{"compound": "BaCuSF", "space_group": "P4/nmm", "method": "PBE0", "theoretical smallest direct gap [eV]": 3.466, "observed": "optical gap 3.2 eV (at about 300 K)"}